First-principles data

Calculations on Rb2SnTeO6 in No. 163 with r2SCAN+rVV10 yield an enthalpy of formation of -1.70 eV atom⁻¹.
In the lab, PtO2 (phase not stated) shows a formation enthalpy of -134 kJ/mol (298 K). Calculations on PtO2 in No. 166 with r²SCAN yield an enthalpy of formation of -0.57 eV atom⁻¹.
With DD-r2SCANH with spin-orbit coupling, we obtain for ZrSeS in P-3m1 a bandgap difference (lowest direct − fundamental, DD-r2SCANH) of 0.49 eV.
With r2SCAN+rVV10, we obtain for NbAsTe in Immm a ρ of 7.75 g/cm^3, a signed distance to the hull of all other phases (positive above) of 67 meV atom⁻¹, a cohesive energy (E_coh) of 4.65 eV atom⁻¹ and a total DOS at the Fermi energy of 0.47 per eV per atom.
Calculations on Rb2TlAlF6 in No. 216 with HSE06 with spin-orbit coupling yield a theoretical VBM–CBM gap of 6.47 eV.
Calculations on Li5Lu5Mg2O12 in No. 137 with r2SCANh yield a theoretical VBM–CBM gap of 5.55 eV.
Calculations on Li3BSe3 in No. 176 with GGA-PBE yield an atomic volume of 25.1 Å³/atom.
Calculations on Ba3Tm2W2O12 in P-4m2 with GGA-PBE yield an atomic volume of 15.2 Å³/atom.
Calculations on Rb3Mo2Br9 in No. 160 with r²SCAN yield an enthalpy of formation of -1.35 eV atom⁻¹.
With r2SCAN+rVV10, we obtain for PtSe2Br6 in No. 2 a lattice energy of 243.5 kJ/mol.
When ZnSO4 (Pnma) is measured, the volume is 11.55 Å³/atom (diffraction). Calculations on ZnSO4 in No. 121 with r2SCAN+rVV10 yield an atomic volume of 10.9 Å³/atom.
Calculations on MgBe2N2 in P-3m1 with HSE06 yield a theoretical smallest valence-to-conduction band separation at the same k-point of 6.63 eV, a ρ of 3.11 g/cm^3 and a signed distance to the hull of all other phases (positive above) of -96 meV atom⁻¹.
Calculations on Li2VF5 in C2/c with r2SCAN+U yield an enthalpy of formation of -3.20 eV atom⁻¹.
With r²SCAN, we obtain for Os2Rh2Ir in No. 166 an atomic volume of 14.0 Å³/atom.
Calculations on PaOF2 in P63/mmc (ion: F, by: vacancy) with the learned potential PET-OMat (on structures that it relaxed and DFT didn't) yield a fluorine vacancy migration energy Em (machine-learning interatomic potential) of 0.08 eV.
With r2SCANh, we obtain for KSbTe2 in No. 15 a total magnetic moment per atom of 0.00 μ_B/atom.
With GGA-PBE, we obtain for SrCu2O4 in I41/a a ρ of 5.31 g/cm^3, a signed distance to the hull of all other phases (positive above) of -109 meV atom⁻¹ and a cohesive energy (E_coh) of 4.29 eV atom⁻¹.
Calculations on Tl3Bi2O4Cl3 in No. 123 with HSE06 yield a theoretical VBM–CBM gap of 2.44 eV.
Calculations on Ce3Th2O10 in No. 166 with r²SCAN yield a modulus of rigidity (G) of 83 GPa and an E of 219 GPa.
Calculations on Cs2AgCrCl6 in No. 225 with r2SCAN+rVV10 yield a maximum local magnetic moment of 2.75 Bohr magnetons, a magnetisation μ0M of 0.00 T and an energy gain of the FM state over the most stable alternative spin configuration of -4 meV per magnetic atom.
With r²SCAN, we obtain for Mg2CdSb2 in No. 115 an atomic volume of 29.3 Å³/atom.
With r²SCAN, we obtain for SmCuO3 in No. 62 (remark: 4f moments left out) a maximum local magnetic moment of 0.75 Bohr magnetons, a magnetisation μ0M of 0.00 T and an energy gain of the FM state over the most stable alternative spin configuration of -125 meV per magnetic atom.
With r2SCAN+rVV10, we obtain for Li2BaCdS3 in No. 186 an atomic volume of 23.4 Å³/atom.
With GGA-PBE, we obtain for BiGaO3 in No. 8 (compare: mixture) a volume per atom (PBE) of 13.71 Å³/atom and a PBE formation energy of -1.493 eV atom⁻¹.
Calculations on KNiCl3 in No. 221 with r2SCAN+rVV10 yield a total magnetic moment per atom of 0.00 μ_B/atom.
Calculations on RbKV2F6 in P63/mmc with r2SCAN+U yield a ρ of 3.74 g/cm^3 and a signed distance to the hull of all other phases (positive above) of 42 meV atom⁻¹.
Calculations on CsCrP2S7 in No. 5 with r²SCAN yield a spin polarisation of the current along its most favourable direction of 0.0 %, a largest altermagnetic band splitting of 0.00 eV and an average altermagnetic (AM) splitting of opposite-spin bands of 0.000 eV.
With r2SCAN+rVV10, we obtain for Mn2Sc7S10 in No. 12 an enthalpy of formation of -1.97 eV atom⁻¹.
With r2SCAN+U+rVV10, we obtain for SmTbMn2O6 in No. 31 an atomic volume of 11.5 Å³/atom.
With r2SCAN+U, we obtain for LaFeIrO6 in No. 11 a ρ of 6.85 g/cm^3 and a signed distance to the hull of all other phases (positive above) of 36 meV atom⁻¹.
With r²SCAN, we obtain for Eu2HBO5 in P1 (remark: the magnetic order is undecided) a maximum local magnetic moment of 5.97 Bohr magnetons, a magnetisation μ0M of 1.32 T and an energy gain of the FM state over the most stable alternative spin configuration of 0.0 meV per magnetic atom.
Calculations on Li5CuO3 in Cmme (start: r²SCAN) with GW (G0W0 from r2SCAN) yield a theoretical VBM–CBM gap of 3.10 eV.